DFT results

Formula	Symmetry	Case	measured	Method	Result
rhombohedral Pt3CuGe6	R-3m	-	-	r2SCAN meta-GGA	volumetric mass density 10.27 g/cc; average nearest-neighbor distance 2.561 Å; lattice parameter along the a axis 4.082 Å; c 36.45 Å; average distance from the Ge site to the atoms in its nearest-neighbour shell 2.794 Å
tetragonal GeS2	P42/nmc	at 1 GPa	GeS2 (I-42d) at ambient pressure: volume = 22.88 Å³/atom (diffraction)	r²SCAN+D3(BJ)	volume per atom 21.4 A^3/atom
monoclinic NbOBrI2	C2/m	-	-	MACE-MPA-0+D3(BJ) (machine-learned potential)	lowest optical-branch frequency at the BZ center (negative for an imaginary mode) -69.15 cm⁻¹
rhombohedral Ti2Ni3Rh3	R-3m	-	-	rMS-RPBEl	D(E) averaged from about 0.2 eV below to about 0.2 eV above E_F 0.782 states/eV per atom
cubic Cs2WI6	Fm-3m	-	-	r2SCAN meta-GGA	lowest optical-branch frequency at the BZ center (negative for an imaginary mode) 26.95 cm⁻¹
tetragonal Ti5Pd	P4/mmm	-	-	DFT-LDA	D(E) averaged from about 0.2 eV below to about 0.2 eV above E_F 1.312 states/eV per atom
trigonal HfSnS4	P-3m1	-	-	HSE06+D3(BJ)	theoretical band gap 1.90 eV
rhombohedral Cd3Hg4Se2Te5	R3m	-	-	SevenNet-0 (machine-learned potential)	enthalpy of formation -0.34 eV/atom
orthorhombic CH3Cl3Sn	Pnma	at 6 GPa	-	GLLB-SC	theoretical E_g (direct) 5.619 eV
trigonal NaPb3Ta2O9	P-3m1	-	-	HSE06 hybrid DFT	D(E) averaged from about 0.4 eV below to about 0.4 eV above E_F 0.564 states/eV per atom
orthorhombic PbO	Pmn21	-	PbO (α-PbO litharge, tetragonal, P4/nmm): band gap = 1.92 eV	HSEsol	theoretical band gap 2.47 eV
cubic CsMnBr3	Pm-3m	on the lattice of CsMnCl3	unstrained CsMnBr3 (P63/mmc): ordered moment = 3.3 μB (for Mn, neutron diffraction)	HSE06 hybrid DFT	reciprocal of the direction-averaged inverse hole effective mass 0.695 m₀; largest atomic spin magnetic moment 4.459 μB
tetragonal Ni9ZnSb2	P4/mmm	-	-	r2SCAN meta-GGA	elastic modulus C13 149.2 GPa; elastic modulus C33 254.9 GPa; elastic modulus C44 106.7 GPa; largest atomic spin magnetic moment 0.531 μB; Poisson's ratio from the Hill-averaged bulk and shear moduli 0.302; longitudinal wave speed c_L in a polycrystal 5.601 km s⁻¹
tetragonal Mg2HgZnS4	I-42m	+2.25% shear strain between [100] and [001]	-	DFT (PBEsol)	theoretical band gap 1.65 eV
tetragonal GdAuOSe	P4/nmm	-	-	DFT-LDA	theoretical band gap 0.30 eV
orthorhombic HgO	-	-0.8% uniaxial strain along [010]	-	r²SCAN+D3(BJ)	longest O–X distance (X = first-shell neighbor) 2.065 Å; average transverse strain 0.169 %